Calculated properties

| Formula | Space group | Case | measured | Theory | Remark | Result |
|---|---|---|---|---|---|---|
| Y2Co5Sb2 | P4/mmm | - | - | PBEsol+SOC | - | DOS near E_F (about ±0.2 eV) 0.933 states/eV per atom; largest atomic spin magnetic moment 1.381 Bohr magnetons; max. abs. orbital moment on a single atom 0.068 Bohr magnetons |
| Na2SrMnP2O8 | P-3m1 | cell parameters taken from Na2BaMnP2O8 | - | HSE06 | - | magnetic moment 0.4 μ_B/atom |
| bcc Ar | Im-3m | - | Ar (solid, Fm-3m): band gap 14.17 eV (exciton absorption spectrum) | r²SCAN | - | theoretical E_g 9.5 eV |
| Ag2HgSnS2Se2 | Amm2 | - | - | PBEsol | - | cell volume per atom 26 Å³/atom |
| Co5B2 | C2/c | - | - | PBEsol | - | average distance from the Co site to its first coordination shell 2.030 Å |
| LuFeSi | P4/nmm | - | - | mBEEF | doubtful: a missing or small moment may come from starting with too little spin, or none | ΔE_f -0.5 eV per atom |
| B5Al2Sb7 | I-4m2 | - | - | HSE06 | - | theoretical minimum vertical band gap 0.444 eV |
| Pd8Zn3 | C2/m | - | - | SevenNet-0 (machine-learned potential) | - | B_0 156 GPa |
| YRuPt | Imma | - | - | r²SCAN | - | cell volume per atom 18 Å³/atom |
| Ti3MoCo2Cu2 | P4mm | - | - | LDA | - | DOS near E_F (about ±0.2 eV) 0.628 states/eV per atom |
| MgZn3Se4 | C2/m | - | - | r²SCAN | - | cell volume per atom 19 Å³/atom |
| C6H10Cl4N4Ni | P-1 | - | - | rVV10 | - | B_0 15 GPa |
| Pb2SnS3 | Pmmn | - | - | SOGGA | - | cell volume per atom 25 Å³/atom |
| Na4Co7O16 | P21 | - | - | HSE06 | - | cell volume per atom 11 Å³/atom |
| TiMnTe4 | C2/m | - | - | HSE06 | doubtful: it includes the strain energy of another functional's geometry | ΔE_f -0.6 eV per atom |
| C2H12Al2N2 | P21/c | - | - | HSE06+D3(BJ) | - | theoretical minimum vertical band gap 5.806 eV |
| Mg2Zn5S5Se2 | R3m | - | - | PET-OMat-S (machine-learned potential) | - | B_0 60 GPa |
| V2NbCu3 | P4/mmm | - | - | r²SCAN | - | DOS near E_F (about ±0.2 eV) 0.942 states/eV per atom; G_Hill 64.69 GPa; Young's modulus (Voigt–Reuss–Hill average) 173.3 GPa; elastic constant C11 271.7 GPa; elastic constant C12 115.6 GPa; elastic constant C13 147.6 GPa |
| Au4InSn2Sb | Pmm2 | - | - | r²SCAN | - | a-axis length 4.008 Å; lattice constant b 4.045 Å; c-axis lattice parameter 10.85 Å; volumetric mass density 11.91 g cm⁻³; mean distance to the closest neighbouring atom 2.805 Å |
| alpha-elemental tin | Fd-3m | - | volume 34.19 Å³/atom (diffraction) | GFN1-xTB (tight binding) | - | cell volume per atom 34 Å³/atom |
| WNb2Mo4 | R3m | - | - | PBEsol | - | cell volume per atom 16 Å³/atom |
| Ti4CdC2As | P-6m2 | on the lattice of Hf4CdC2As | - | r2SCAN+rVV10 | - | DOS near E_F (about ±0.2 eV) 0.713 states/eV per atom |
| BaRhIrSn2 | I-4m2 | +2.4% biaxial strain in the (100) plane | - | HSE06 | - | cell volume per atom 25 Å³/atom |
| Sn2S3Te | P3m1 | - | - | rVV10 | - | DOS near E_F (about ±0.2 eV) 0.336 states/eV per atom; G_Hill 13.42 GPa; Young's modulus (Voigt–Reuss–Hill average) 35.16 GPa; elastic constant C11 74.31 GPa; elastic constant C12 28.64 GPa; elastic constant C13 17.15 GPa |